DFT results

Calculations on C6H8Cl2N2Ni (P2/c) with DFT-HSE06 (remark: doubtful) yield a directional harmonic mean hole mass ⟨1/mh*⟩⁻¹ of 2.717 m_0. With DFT-r2SCAN, we obtain for Ni2SiO4 spinel (-1.5% uniaxial strain along [111], other dimensions held) a directional harmonic mean hole mass ⟨1/mh*⟩⁻¹ of 1.355 m_0, a max. atomic spin moment ms of 1.661 Bohr magnetons, a strain energy of 2.676 meV per atom and an applied uniaxial stress (σ > 0 for tension) of -5.647 GPa. In experiments on unstrained Ni2SiO4 (Pnma), the ordered moment is 2.03 μB (for Ni, 2 K, neutron powder diffraction). With DFT-PBEsol, we obtain for CuAuAl2S4 (I-4) (at 2 GPa) a directional harmonic mean hole mass ⟨1/mh*⟩⁻¹ of 0.734 m_0. Calculations on ordered K0.5Na0.5TlCl4 (I-4) (-3% uniaxial strain along [100], other dimensions held) with DFT-r2SCAN (remark: doubtful) yield a directional harmonic mean hole mass ⟨1/mh*⟩⁻¹ of 2.062 m_0. With r2SCAN+D4, we obtain for C4H10N2O2 (Pnma) (-0.8% biaxial strain in the (100) plane) a directional harmonic mean hole mass ⟨1/mh*⟩⁻¹ of 3.243 m_0, a strain energy of 0.164 meV per atom and an average in-plane stress (tensile positive) of -0.294 GPa. Calculations on SrNiSb2O6 (R3) with DFT-HSE06 (remark: doubtful) yield a directional harmonic mean hole mass ⟨1/mh*⟩⁻¹ of 1.531 m_0. With mTASK, we obtain for Sn3Ge2Si7 (P3m1) a directional harmonic mean hole mass ⟨1/mh*⟩⁻¹ of 0.155 m_0. With r2SCAN+D3(BJ), we obtain for CBr2OS (P21/c) a directional harmonic mean hole mass ⟨1/mh*⟩⁻¹ of 2.951 m_0, a Voigt–Reuss–Hill shear modulus of 5.30 GPa, a Young's modulus E in the Hill approximation of 13.28 GPa and a ν (Hill average) of 0.254.